DFT results

1. trigonal WNb3Se7Te (space group P3m1, No. 156): PBE+D3(BJ) (remark: doubtful) density of states within about 0.4 eV of the Fermi level 0.596 states/eV per atom
2. B2 rhodium aluminide: r²SCAN longitudinal speed of sound in a polycrystal 6.601 km/s, transverse speed of sound in a polycrystal 3.600 km/s, elastic Debye temperature 505.9 K
3. trigonal HgTe (mercuric telluride) (space group P3_221, No. 154): PET-OMat-S+D3(BJ) (machine-learned potential) (remark: without LO-TO splitting) highest zone-center phonon 167 cm-1 [experiment: HgTe (zinc blende, F-43m): highest zone-centre phonon = 116 cm⁻¹ (film, 1.5 K, resonant Raman scattering)]
4. CsCl-type caesium bromide (space group Pm-3m, No. 221): LDA electron effective mass 0.30 m_e
5. cubic perovskite lead metastannate: GW (G₀W₀@PBE) calculated smallest direct gap 3.700 eV [experiment: PbSnO3 (Fd-3m): band gap = 2.8 eV (powder, UV-vis diffuse reflectance)]
6. rock-salt gallium(III) nitride: GGA-PBEsol (remark: without LO-TO splitting) highest zone-center phonon 242 cm-1 [experiment: GaN (F-43m): highest zone-centre phonon = 552 cm⁻¹]
7. trigonal ordered Ga0.5Al0.5N (space group P3m1, No. 156): PBE+D3(BJ) hole mass (harmonic mean over directions) 0.694 m_e
8. LiZnH2 (space group P4/mmm): MACE-MPA-0 (machine-learned potential) volume 9.5 Å³/atom
9. LiAgF4 (space group P21/c), +3% uniaxial strain along [100]: PET-MAD-S 1.6+D3(BJ) (machine-learned potential) energy relative to the unstrained cell 2.573 meV/atom, uniaxial stress, positive in tension 1.880 GPa
10. monoclinic Nb3WIr4Si4 (space group Pm, No. 6): MACE-MPA-0 (machine-learned potential) lowest optical phonon at the zone centre (negative if imaginary) 83.29 cm⁻¹
11. tetragonal germanium oxide: r²SCAN volume 9.3 Å³/atom [experiment: volume = 9.21 Å³/atom (diffraction)]
12. monoclinic HfCoIr2Si4 (space group Pm, No. 6): GGA-PBEsol mean distance from the Ir site to its first shell of neighbours 2.682 Å
13. orthorhombic NbV (space group Cmmm, No. 65), +2.4% biaxial strain in the (010) plane: GGA-PBEsol (remark: doubtful: the smearing may have much effect on the result) energy relative to the unstrained cell 11.75 meV/atom
14. hexagonal In2GaAs3 (space group P6_3mc, No. 186), -1% biaxial strain in the (0001) plane: GGA-PBE energy relative to the unstrained cell 2.082 meV/atom, mean in-plane stress, positive in tension -1.178 GPa
15. 4H-zinc(II) selenide (space group P6_3mc, No. 186), +3.6% biaxial strain in the (0001) plane: GGA-PBEsol energy relative to the unstrained cell 21.60 meV/atom, mean in-plane stress, positive in tension 4.202 GPa
16. VWSi4 (space group F222): LDA volume 12.8 Å³/atom
17. PtZrSSe3, free-standing 2D crystal, -1.5% biaxial strain in its plane: GGA-PBE energy relative to the unstrained cell 4.861 meV/atom, mean in-plane stress, positive in tension -1.290 N/m
18. WMo3SeTe7 (space group P3m1): rVV10 hole mass (harmonic mean over directions) 1.259 m_e
19. trigonal ordered Ge0.5625Si0.4375 (space group P3m1, No. 156), +1.5% biaxial strain in the (10-10) plane: HSE03 calculated smallest direct gap 0.731 eV
20. tetragonal RbCuAlN2 (space group P-4m2, No. 115), +1% biaxial strain in the (001) plane: GGA-PBE (remark: doubtful) strain normal to the (001) plane -0.410 %
21. Pb3S2Se (space group P-3m1), -0.8% biaxial strain in the (0001) plane: PET-MAD-S 1.6 (machine-learned potential) energy relative to the unstrained cell 0.751 meV/atom, mean in-plane stress, positive in tension -0.543 GPa
22. tetragonal hafnium dioxide: AM05 shear modulus (Hill average) 70.82 GPa, Young's modulus (Hill average) 190.6 GPa, elastic constant C11 393.4 GPa, elastic constant C12 241.6 GPa, elastic constant C13 73.86 GPa [experiment: HfO2 (P21/c): shear modulus = 109.2 GPa (powder, sonic resonance at room temperature); HfO2 (monoclinic, P21/c): Young's modulus = 240 GPa (298 K)]
23. ZrTi3Si4 (space group Pm), +0.5% biaxial strain in the (001) plane: r²SCAN longest distance from Ti to its first shell of neighbours 2.846 Å, strain normal to the (001) plane -0.407 %
24. tetragonal NiCuSi4 (space group P4/mmm, No. 123), at 6 GPa: revTPSS (remark: doubtful) density of states within about 0.2 eV of the Fermi level 0.351 states/eV per atom
25. cubic BaTi2SnO6 (space group Fm-3m, No. 225): GGA-PBE calculated smallest direct gap 1.638 eV
26. trigonal CoSi2 (cobalt disilicide) (space group P-3m1, No. 164): WC density of states within about 0.2 eV of the Fermi level 0.558 states/eV per atom
27. rhombohedral SbScSe2Te (space group R3m, No. 160): PET-OMAD-S+D3(BJ) (machine-learned potential) volume 24.6 Å³/atom
28. Sn2Ge3Si3 (space group Cm), +0.8% uniaxial strain along [001]: r²SCAN longest distance from Sn to its first shell of neighbours 2.720 Å
29. rhombohedral KScSTe (space group R3m, No. 160), -0.75% uniaxial strain along [11-20]: MACE-MPA-0+D3(BJ) (machine-learned potential) energy relative to the unstrained cell 0.287 meV/atom, uniaxial stress, positive in tension -0.463 GPa
30. cubic CoRuAl (space group F-43m, No. 216): LDA volume 14.7 Å³/atom
31. rhombohedral GeSb2S2Te2 (space group R3m, No. 160): rev-vdW-DF2 formation energy -0.03 eV/atom
32. HfZrTi2Si8 (space group Amm2): GGA-PBE (remark: doubtful: it includes the strain energy of another functional's geometry) formation energy -0.58 eV/atom